First-principles data

With SG4, we obtain for alpha-quartz germanium dioxide (P3121) an average volume per atom of 13.8 Å3/atom. Experiment gives it a volume of 13.54 Å³/atom (298 K, diffraction).
With MS-PBEl, we obtain for intermetallic BaMgAuAg (R3m) an average volume per atom of 28.1 Å3/atom.
Calculations on RbC2N2Br (C2/m) ((001) plane strained biaxially by -0.75%) with WC yield an average volume per atom of 28.9 Å3/atom.
Calculations on Pb7S2Se2Te3 (R-3m) with DFT-PBEsol yield an average volume per atom of 29.6 Å3/atom.
Calculations on intermetallic LiIr2 (Fd-3m) with AM05+U yield an average volume per atom of 15.7 Å3/atom.
Calculations on V6SnGe (Pm-3) with PET-OMat-S (machine-learned potential) yield an average volume per atom of 14.4 Å3/atom.
Calculations on Cu2InScO4 (C2/m) with DFT-r2SCAN yield an average volume per atom of 13.2 Å3/atom.
Calculations on PbAg2SiSTe3 (Cm) with BEEF-vdW yield an average volume per atom of 31.2 Å3/atom.
With DFT-r2SCAN, we obtain for InAl2As2Sb (Pm) an average volume per atom of 26.6 Å3/atom.
Calculations on vanadium iron scandium nitride (VFe2ScN) (P4/mmm) with DFT-PBEsol yield an average volume per atom of 11.4 Å3/atom.
With PET-OMAD-S+D3(BJ) (machine-learned potential), we obtain for AlSiCN (P3m1) ((11-20) plane strained biaxially by -1.5%) an average volume per atom of 10.0 Å3/atom.
Calculations on TaPt (P4/nmm) with mBEEF yield an average volume per atom of 16.1 Å3/atom.
With DFT-PBEsol, we obtain for hexagonal cesium magnesium chloride an average volume per atom of 27.6 Å3/atom.
With DFT-PBEsol, we obtain for Si5CGe4 (R3m) an average volume per atom of 19.0 Å3/atom.
With PET-MAD-S 1.6 (machine-learned potential), we obtain for cadmium mercury telluride (CdHgTe2) (P-4m2) (superlattice with 4/4 periodicity) an average volume per atom of 35.4 Å3/atom.
Calculations on HgZnSn2Sb4 (I-4) with HSEsol yield an average volume per atom of 32.1 Å3/atom.
With DFT-r2SCAN, we obtain for intermetallic Ti5Au (Cmmm) an average volume per atom of 17.0 Å3/atom.
With PET-OMAD-S (machine-learned potential), we obtain for Be6Te5O (P31m) an average volume per atom of 18.7 Å3/atom.
Calculations on HfAlC2 (P4/mmm) with SevenNet-0 (machine-learned potential) yield an average volume per atom of 11.5 Å3/atom.
Calculations on magnesium thioaluminate (R-3m) with r2SCAN+D3(BJ) yield an average volume per atom of 20.3 Å3/atom. Experiment gives MgAl2S4 (Pnma) a volume of 19.10 Å³/atom (diffraction).
Calculations on tetragonal copper cadmium germanium selenide (under uniaxial strain of +0.8% in the [100] direction) with r2SCAN+D3(BJ)-ATM yield an average volume per atom of 22.8 Å3/atom.
Calculations on gallium aluminum nitride (Ga3AlN4) (R3m) (under uniaxial strain of -1.6% in the [11-20] direction) with DFT-PBEsol yield an average volume per atom of 11.1 Å3/atom.
Calculations on SrCaZnBiAs (Cmc21) with PET-OMat-S (machine-learned potential) yield an average volume per atom of 28.7 Å3/atom.
With DFT-PBEsol, we obtain for niobium vanadium cobalt antimonide (NbVCo2Sb2) (P-4m2) an average volume per atom of 16.6 Å3/atom.
With DFT-PBEsol, we obtain for GaAlAsN (P3m1) an average volume per atom of 16.3 Å3/atom.
Calculations on strontium gold antimonide (SrAuSb) (P63/mmc) with HISS yield an average volume per atom of 28.1 Å3/atom. When it is measured, the volume is 27.40 Å³/atom (diffraction).
With GFN1-xTB (tight binding), we obtain for SnSi3 (R-3m) an average volume per atom of 24.1 Å3/atom.
Calculations on intermetallic HfBe2 (P6/mmm) with vdW-DF3-opt2 yield an average volume per atom of 12.9 Å3/atom.
With PET-OMAD-S (machine-learned potential), we obtain for ruthenium rhodium phosphide (RuRhP) (F-43m) an average volume per atom of 13.7 Å3/atom.
Calculations on intermetallic LiMgCuSn (F-43m) with HISS yield an average volume per atom of 16.7 Å3/atom.
Calculations on Y3SnAs4 (Pm-3m) with DFT (LDA) yield an average volume per atom of 23.3 Å3/atom.
With SevenNet-0 (machine-learned potential), we obtain for barium indium oxide (Ba2InO4) (I4/mmm) an average volume per atom of 17.8 Å3/atom.